[r2SCAN+rVV10] FeTaF6 in Fm-3m, -2% [001] uniaxial strain: net magnetic moment μ = 0.4 μB per atom
[LDA] PtTiTe3S in P3m1, with the lattice vectors of PtPdTe3S: net magnetic moment μ = 0.1 μB per atom
[r²SCAN] YCo2P2 in I4/mmm: net magnetic moment μ = 0.3 μB per atom
[PBEsol] FePtPdCu in F222: net magnetic moment μ = 1.0 μB per atom
[r²SCAN] Rb2NaCe3S6 in C2/m: net magnetic moment μ = 0.2 μB per atom
[LAK] Nb3CrC4 in Pm-3m, biaxially strained by +2% in the (001) plane: net magnetic moment μ = 0.3 μB per atom
[LDA] Mn2AlB2 MAB phase in Cmmm, -2% uniaxial strain along [100]: net magnetic moment μ = 0.1 μB per atom
[r2SCAN+D3(BJ)] Cs2VF4 in I4/mmm: net magnetic moment μ = 0.0 μB per atom
[PBEsol] PrRhSi in P4/nmm: net magnetic moment μ = 0.8 μB per atom
[AM05] MnFeB2 in Amm2, +1.5% biaxial strain in the (001) plane: net magnetic moment μ = 0.8 μB per atom [experiment: unstrained MnFeB2 (alloy, Pnma): saturation moment per atom 0.6816 μB (magnetometry)]
[rev-vdW-DF2] FeNiAs in P-62m (remark: not the ground state): net magnetic moment μ = 0.5 μB per atom
[PBEsol] Zr2VC2N in I4/mmm, with the lattice vectors of Zr2TaC2N: net magnetic moment μ = 0.0 μB per atom
[r²SCAN] D03 triiron aluminide: net magnetic moment μ = 1.9 μB per atom [experiment: saturation moment per atom 1.3 μB]
[HISS] Fe2CoPtNi2 in P4mm (remark: doubtful: the cell isn't fully relaxed): net magnetic moment μ = 1.7 μB per atom
[PBEsol] Sr2Fe2OS2Cl2 in I4/mmm, -2% uniaxial strain along [001]: net magnetic moment μ = 0.9 μB per atom
[LDA] platinum manganese in Pmma (remark: not the ground state; doubtful: it relaxed to a cell whose proportions differ from the given one's by over 8%): net magnetic moment μ = 0.2 μB per atom
[LAK] MoCo3 in Pm-3m: net magnetic moment μ = 1.8 μB per atom
[PBEsol] VFe2ScN in P4/mmm: net magnetic moment μ = 0.0 μB per atom
[WC] Mn2RhGe in P4/mmm (remark: doubtful: the result may owe much to the strain of another method's geometry): net magnetic moment μ = 1.5 μB per atom
[r2SCAN+SOC] Sr2FeAgO6 in R-3: net magnetic moment μ = 0.4 μB per atom
[r²SCAN] CaInCrF6 in P312: net magnetic moment μ = 0.3 μB per atom
[HSE06] Mn3FeB4 in Pm: net magnetic moment μ = 1.4 μB per atom
[AM05] Zr2FeRh in P4/mmm: net magnetic moment μ = 0.2 μB per atom
[r2SCAN+rVV10] CuNiH3 in Pm-3m, with the lattice vectors of LiNiH3: net magnetic moment μ = 0.0 μB per atom
[vdW-DF-cx] D03 trimanganese silicide, -1.2% [001] uniaxial strain: net magnetic moment μ = 0.3 μB per atom
[SCAN] RbOsF6 in R-3m: net magnetic moment μ = 0.4 μB per atom
[PBEsol+SOC] Cd3Cu2ZnO6 in C2: net magnetic moment μ = 0.1 μB per atom
[PBEsol] IrPdO4 in Cmmm, ε_biax = +2.25% in the (001) plane, all other strains zero: net magnetic moment μ = 0.1 μB per atom
[LDA] Ba2CrO4 in I4/mmm: net magnetic moment μ = 0.3 μB per atom
[PBEsol+SOC] SmRh3B in Pm-3m: net magnetic moment μ = 0.9 μB per atom
[HSE06] Fe3Mo3Ge2 in R32: net magnetic moment μ = 1.1 μB per atom
[r²SCAN] CaCdVO4 in Cm: net magnetic moment μ = 0.1 μB per atom